Calculations on Ni6PGaSn [P-6] with LDA yield an atomic volume of 11.7 A^3/atom. Calculations on Co4Si3Ge [Im-3m] with PBEsol yield an atomic volume of 10.8 A^3/atom. With PET-OMat-S (machine-learned potential), we obtain for TiCuAl₄ [P4/nmm, no. 129] an atomic volume of 18.2 A^3/atom. With PBE, we obtain for In₂GaAl₄PAs₆ [Cm, no. 8] an atomic volume of 24.7 A^3/atom. With MACE-MPA-0 (machine-learned potential), we obtain for ZnTe an atomic volume of 29.9 A^3/atom. Experiment gives it a volume of 28.22 Å³/atom (diffraction). Calculations on ordered Al₀.₂₅Ga₀.₇₅N [Pm3̄m, no. 221] with MACE-MPA-0 (machine-learned potential) yield an atomic volume of 9.4 A^3/atom. With MS2, we obtain for ordered Al₀.₂₅In₀.₇₅Sb [P4̄3m, no. 215] an atomic volume of 33.2 A^3/atom. With PET-OMat-S (machine-learned potential), we obtain for alpha-quartz SiO2 [P3221] an atomic volume of 13.3 A^3/atom. Experimentally, it has a volume of 12.56 Å³/atom (diffraction). With PET-OMat-S (machine-learned potential), we obtain for Ta₅As₄ [I4/m, no. 87] an atomic volume of 18.7 A^3/atom. Experiment gives it a volume of 18.29 Å³/atom (diffraction). With PBE, we obtain for RuNi₃N [C2/m, no. 12] an atomic volume of 10.8 A^3/atom. With PBE, we obtain for Ga2Al2Sb3As [R3m] an atomic volume of 28.5 A^3/atom. With PBEsol, we obtain for MnFe₂Pd₃Ni₆ [Pm, no. 6] an atomic volume of 11.9 A^3/atom. With PET-MAD-S 1.6 (machine-learned potential), we obtain for CuAg₄Al [Pm, no. 6] an atomic volume of 16.0 A^3/atom. With PET-OMat-S+D3(BJ) (machine-learned potential), we obtain for Se [P3₁21, no. 152] an atomic volume of 25.3 A^3/atom. Experimentally, it has a volume of 27.10 Å³/atom (diffraction). With SevenNet-l3i5+D3(BJ) (machine-learned potential), we obtain for BaCa₃Zr₄O₁₂ [P4̄2m, no. 111] an atomic volume of 13.8 A^3/atom. Calculations on ordered In₀.₅Ga₀.₅S [R3m, no. 160] with PET-MAD-S 1.6+D3(BJ) (machine-learned potential) yield an atomic volume of 23.7 A^3/atom. Calculations on Sc3Pb [I4/mmm] with BLYP yield an atomic volume of 24.8 A^3/atom. With PBE, we obtain for TiNbAl₄ [Amm2, no. 38] an atomic volume of 16.4 A^3/atom. Calculations on Zn₄SSeTe₂ [Pm, no. 6] with PET-OMat-S (machine-learned potential) yield an atomic volume of 25.6 A^3/atom. Calculations on Pt₂AgCu₃ [Amm2, no. 38] with EAM (force field) yield an atomic volume of 13.3 A^3/atom. Calculations on rhombohedral Sb₂Se₃ with PBE+D3(BJ) yield an atomic volume of 26.1 A^3/atom. Measurements on Sb2Se3 (Pnma) find a volume of 26.92 Å³/atom (diffraction). With PET-OMat-S (machine-learned potential), we obtain for FeCo₂Ni₃ [C2/m, no. 12] an atomic volume of 10.9 A^3/atom. With PET-OMat-S (machine-learned potential), we obtain for TaGeSi [Fdd2, no. 43] an atomic volume of 15.6 A^3/atom. Calculations on perovskite MgGeO₃ [Pnma, no. 62] with LDA yield an atomic volume of 9.2 A^3/atom. In experiments on MgGeO3 (C2/c), the volume is 10.88 Å³/atom (293 K, diffraction).